Simulation summary

At the MACE-MPA-0 (machine-learned potential) level, triclinic In2AlGaB2N6 (space group P1) (4.5 GPa) shows an atomic volume of 11.0 A^3/atom.
According to DFT-r2SCAN, cubic MoSnO4 (space group P2_13) has an atomic volume of 16.4 A^3/atom.
According to BEEF-vdW, orthorhombic W4GeSi7 (space group Pmm2) has an atomic volume of 13.8 A^3/atom.
In experiments on unstrained GdTaO4 (P2/c), the volume is 12.61 Å³/atom (diffraction). At the DFT-r2SCAN level, M'-type GdTaO4 (under biaxial strain of +2% in the (001) plane) shows an atomic volume of 13.0 A^3/atom.